When BiRuCa2O6 (space group C2/m) is calculated with HSE06, the magnetization M is 0.30 μB per atom.
We ran LDA on IrFe3 (space group P4/mmm) and found that its magnetization M is 2.18 μB per atom.
We ran HSE06 on Pd2Co3Pt2Ni (space group I-4m2) (+0.75% biaxial strain in the (100) plane) and found that its magnetization M is 1.15 μB per atom.
When PtCoRhTa (space group Pmmm) (under uniaxial strain of -1% in the [001] direction) is calculated with r2SCAN, the magnetization M is 0.23 μB per atom.
We ran vdW-DF2 on CrCu2Cl6 (space group R3) (lattice fixed to that of Cu2MoCl6) and found that its magnetization M is 0.22 μB per atom.
We ran PBEsol on CoNiPd4 (space group Amm2) (on the lattice of IrNiPd4) and found that its magnetization M is 0.70 μB per atom.
We ran rev-vdW-DF2 on HfVSe2Te2 (space group P-3m1) and found that its magnetization M is 0.20 μB per atom.
When CuNi2Pd4Co (space group P4mm) is calculated with LDA (remark: doubtful: the k-mesh, or the interpolation on it, may be too coarse), the magnetization M is 0.54 μB per atom.
We ran r²SCAN+SOC on PrMnSi (space group P4/nmm) (remark: 4f moments left out) and found that its magnetization M is 0.61 μB per atom.
When Co3Sn2S2 (space group R-3m) (-1.5% biaxial strain in the (10-10) plane, other dimensions held) is calculated with vdW-DF2, the magnetization M is 0.14 μB per atom. Experiment gives unstrained Co3Sn2S2 (R-3m) a saturation moment per atom of 0.1412 μB (single crystal, 50 K, saturation magnetisation from M-H loop).
We ran HSEsol on Fe5Pt4Co (space group P4/mmm) and found that its magnetization M is 2.00 μB per atom.
When Ga4Mn2Hf (space group Immm) is calculated with r2SCAN, the magnetization M is 1.03 μB per atom.
We ran r2SCAN on Bi2FeBa7O2 (space group I4/mmm) (remark: doubtful) and found that its magnetization M is 0.39 μB per atom.
When monoclinic WNiO4 (under uniaxial strain of +4.5% in the [010] direction) is calculated with PBEsol, the magnetization M is 0.33 μB per atom.
When Mn5PdCo6 (space group Cmmm) is calculated with PBEsol, the magnetization M is 1.72 μB per atom.
We ran MS2 on ZnFeMnMo (space group F-43m) (remark: doubtful) and found that its magnetization M is 1.24 μB per atom.
We ran r²SCAN+rVV10 on GaMgCo2Ir2Ti2 (space group P-4m2) and found that its magnetization M is 0.13 μB per atom.
We ran r2SCAN on Fe4PdCo2 (space group I4mm) (+1.6% (110) biaxial strain, out-of-plane dimension fixed) and found that its magnetization M is 2.21 μB per atom.
When RhNiCuPt2 (space group P3m1) (at 3 GPa) is calculated with BEEF-vdW, the magnetization M is 0.52 μB per atom.
We ran optB86b-vdW on V2Sn2S7Se (space group P3m1) and found that its magnetization M is 0.17 μB per atom.
When Fe3Ni2 (space group R-3m) is calculated with HSE06, the magnetization M is 2.18 μB per atom. Experimentally, Fe0.6Ni0.4 (alloy, Fm-3m) has a saturation moment per atom of 1.82 μB.
When NiMnSrGe2 (space group C2) is calculated with HSE06, the magnetization M is 0.76 μB per atom.
We ran LAK on CrTiP8 (space group C2) and found that its magnetization M is 0.13 μB per atom.
When NiAl3S6 (space group R-3) (lattice fixed to that of V3NiS6) is calculated with r2SCAN, the magnetization M is 0.10 μB per atom.
When PtCo (space group R-3m) (P = 10 GPa) is calculated with PBEsol, the magnetization M is 1.03 μB per atom. Experimentally, PtCo (tetragonal, P4/mmm) at ambient pressure has a saturation moment per atom of 1.18 μB.
When PdPt2Fe3 (space group P4/mmm) (↑↑↓ spin order) is calculated with PBEsol, the magnetization M is 0.52 μB per atom.
We ran SOGGA on SrNiF4 (space group Cmcm) and found that its magnetization M is 0.33 μB per atom.
We ran PBEsol on Co5WCr2 (space group Cmmm) and found that its magnetization M is 0.04 μB per atom.
When VTiHfTe6 (space group P3m1) is calculated with MS-PBEl, the magnetization M is 0.14 μB per atom.
We ran PBEsol on Cu3CrLa2P4 (space group P-4m2) and found that its magnetization M is 0.40 μB per atom.
When Ru3MnTi2 (space group P4/mmm) (lattice fixed to that of V2MnRu3) is calculated with WC, the magnetization M is 0.53 μB per atom.
We ran WC on CuAl2-type Sn2Fe ([100], [001] shear strain component = +1.5%) and found that its magnetization M is 0.51 μB per atom.